Task: estimate the MS2 result for InGa2PAs2 [Imm2] (remark: doubtful: it includes the strain energy of another functional's geometry).
Answer: formation energy -0.31 eV/atom

Experiment gives InTe (Fm-3m) a volume of 29.22 Å³/atom (diffraction).
Task: estimate the PBE+D3 result for InTe [R3m].
Answer: volume 36.9 Å³/atom

Task: estimate the DFT-r2SCAN result for AgAu2Sb [R-3m] (at 4.5 GPa).
Answer: lattice constant a 4.748 Å, lattice constant c 23.43 Å, density 13.58 g/cm³, mean distance to the nearest neighbour 2.844 Å and mean distance from the Au site to its first shell of neighbours 3.018 Å

Task: estimate the DFT-PBEsol result for ordered Sn0.5Ge0.25Si0.25O2 [C2].
Answer: mean electron effective mass 0.46 m_e